Calculated properties

Cr<sub>5</sub>W (C2/m) was studied in optPBE-vdW, where its density of states within about 0.2 eV of the Fermi level equals 0.709 states/eV per atom. NbVO<sub>4</sub>(100) (Cmm2) (13.1 Å thick film) was studied in DFT (r2SCAN) (remark: doubtful: it includes the strain energy of another functional's geometry), where its surface energy equals 0.81 J/m². Within r²SCAN+D3(BJ), ordered Nb<sub>3</sub>Se<sub>0.5</sub>S<sub>1.5</sub> (Amm2) is found to have a formation energy of -0.87 eV per atom. Within DFT-LDA, Pd substituting for Pt in Ba6PtNi (P-31c) (1 in 4) (remark: doubtful: it includes the strain energy of another functional's geometry) is found to have a substitution energy of 0.72 eV. Within DFT (r2SCAN), Co<sub>2</sub>PtTi (P2<sub>1</sub>/m) is found to have a mean distance from Co to its 12 nearest neighbours of 2.634 Å. CuAgAu2In2Al2Te8 (C2) was studied in r²SCAN+D3(BJ), where its computed band gap equals 0.34 eV. BeGeSb<sub>2</sub>(110) (I-42d) (6.2 Å thick film) was studied in DFT (PBEsol), where its work function equals 4.78 eV. Within DFT (PBEsol), S replacing P (S<sub>P</sub>) (4-fold site) in CuIr<sub>4</sub>Y<sub>2</sub>P<sub>3</sub> (P-4m2) (1 out of 12) (remark: doubtful: the average over energy may be far from the value at the Fermi level itself, and can even change the other way) is found to have a density of states within about 0.4 eV of the Fermi level of 0.384 states/eV per atom. A neutral vacant Pb site (Va<sub>Pb</sub>) (3-fold site) in ZnPbS<sub>2</sub> (P3m1) (32-atom supercell) was studied in HSE06+D3(BJ) (remark: doubtful: the moment doesn't fit the electron count, so bands are partly filled on this k-mesh), where its computed widest gap near the Fermi level equals 0.406 eV, its computed gap between filled and empty levels equals 0.000 eV, its net spin moment of the cell equals 1.5 μB and its largest spin moment on one atom equals 0.334 μB. Within DFT-LDA, Ge replacing Al (Ge<sub>Al</sub>) in ordered Zr<sub>3</sub>In<sub>0.5</sub>Al<sub>0.5</sub> (Pm-3) (1 out of 4) (remark: doubtful: it includes the strain energy of another functional's geometry) is found to have a substitution energy of -0.48 eV. A neutral vacant P site (Va<sub>P</sub>) (site 2 of 2) in ZrSc<sub>5</sub>P<sub>6</sub> (C2/m) (36-atom supercell) was studied in DFT (r2SCAN), where its mean outward shift of the defect site's first shell of neighbours equals 0.081 Å and its largest shift of a host atom equals 0.105 Å. Within DFT (PBEsol), Ni<sub>3</sub>CoFe(110) (I4mm) (6.9 Å thick film) is found to have a net magnetic moment of 1.26 μB per atom. Ag<sub>2</sub>BeSiTe<sub>2</sub>Se<sub>2</sub> (C2) was studied in LAK, where its formation energy equals -0.32 eV per atom. CoTi<sub>2</sub> (Fd-3m) was studied in vdW-DF2, where its density of states within about 0.4 eV of the Fermi level equals 1.321 states/eV per atom. Within r²SCAN+rVV10, Cu<sub>2</sub>Sc<sub>2</sub>Ba<sub>3</sub>O<sub>5</sub>S<sub>2</sub> (I4/mmm) is found to have a computed widest gap near the Fermi level of 1.987 eV and a computed gap between filled and empty levels of 1.987 eV. As measured, it has a band gap of 3.27 eV (powder, diffuse reflectance). Within DFT (r2SCAN), the (101) surface of KRh2P2 (I4/mmm) (11.1 Å film) is found to have a computed band gap of 0.00 eV. PtNb<sub>4</sub>(100) (C2/m) (13.2 Å thick film) was studied in TASK, where its density of states within about 0.2 eV of the Fermi level equals 0.929 states/eV per atom. Within DFT (r2SCAN), K substituting for Sr in SrNiSn3 (I4mm) (1 in 5) is found to have a lattice constant a of 4.733 Å, a lattice constant c of 10.98 Å, a mean distance from the doped site to its 17 nearest neighbours of 3.622 Å and a change in volume per atom of 0.198 %. The (11-20) surface of RbLiHgF6 (P312) (5.4 Å film) was studied in HSE12s+SOC (remark: doubtful: it includes the strain energy of another functional's geometry), where its surface energy equals 0.10 J/m². Ni replacing Mn (Ni<sub>Mn</sub>) in GaRh<sub>2</sub>Mn (Fm-3m) (dopant: Ni, 12.5%) was studied in r²SCAN+rVV10, where its density of states within about 0.4 eV of the Fermi level equals 0.529 states/eV per atom, its spin polarisation near the Fermi level equals 55.74 %, its net spin moment of the cell equals 32.88 μB and its largest spin moment on one atom equals 3.837 μB. Within PBEsol+DMFT, Fe replacing Co (Fe<sub>Co</sub>) in In<sub>5</sub>CoLa (P4/mmm) (1 out of 4) is found to have a largest lasting moment of a d shell in the paramagnet of 1.330 μB and a largest instantaneous moment of a d shell of 2.136 μB. Cs4TeHI (I4mm) was studied in DFT (r2SCAN), where its hole mass (harmonic mean over directions) equals 1.543 m_e, its shear modulus (Hill average) equals 4.96 GPa, its Young's modulus (Hill average) equals 12.86 GPa, its elastic constant C11 equals 18.31 GPa and its elastic constant C12 equals 3.70 GPa. Within DFT (r2SCAN), Tl<sub>2</sub>PdBr<sub>2</sub>Cl<sub>4</sub>(101) (I4/mmm) (11.3 Å thick film) is found to have an ionization potential of 7.00 eV. Within hybrid DFT (HSE06), W substituting for Si in Ti5Si3 (P63/mcm) (1 in 12) is found to have a substitution energy of 3.76 eV. GaZn<sub>2</sub>Sc (P4/mmm) was studied in MACE-MPA-0 (machine-learned potential), where its formation energy equals -0.40 eV per atom. Sn substituting for In (site 1 of 3) in Y2PdIn8 (P4/mmm) (1 in 24) was studied in hybrid DFT (HSE06), where its substitution energy equals 0.02 eV. A neutral vacant Se site (Va<sub>Se</sub>) in a sheet of Mg<sub>2</sub>SeI<sub>2</sub> (35-atom supercell) was studied in hybrid DFT (HSE06), where its ionization potential equals 4.98 eV. Within DFT (r2SCAN), AlMo<sub>2</sub>C(11-20) (R3m) (4.5 Å thick film) is found to have a mean distance to the nearest neighbour of 2.187 Å, a distance between the film's outermost nuclei of 3.062 Å and a shortest distance between two atoms of 1.968 Å. Zn<sub>2</sub>Cd<sub>5</sub>STe<sub>6</sub> (P1) was studied in evGW@r²SCAN, where its computed widest gap near the Fermi level equals 1.677 eV and its computed gap between filled and empty levels equals 1.677 eV. Within DFT-LDA, Mn replacing Cu (Mn<sub>Cu</sub>) in CuSbSe (P2<sub>1</sub>3) (dopant: Mn, 12.5%) is found to have a density of states within about 0.4 eV of the Fermi level of 0.441 states/eV per atom, a spin polarisation near the Fermi level of -17.41 %, a net spin moment of the cell of 1.953 μB and a largest spin moment on one atom of 2.632 μB. P replacing C (P<sub>C</sub>) (next to 3 Nb and 3 Zr) in Al<sub>2</sub>Nb<sub>3</sub>ZrC<sub>2</sub> (P3m1) (1 out of 8) was studied in hybrid DFT (HSE06), where its substitution energy equals 1.30 eV. Within DFT-LDA, a two-dimensional crystal of HfMoSn2Se8 (C2/m, No. 12) (number of layers: 2) (remark: not the ground state) is found to have a net magnetic moment of 0.00 μB per atom.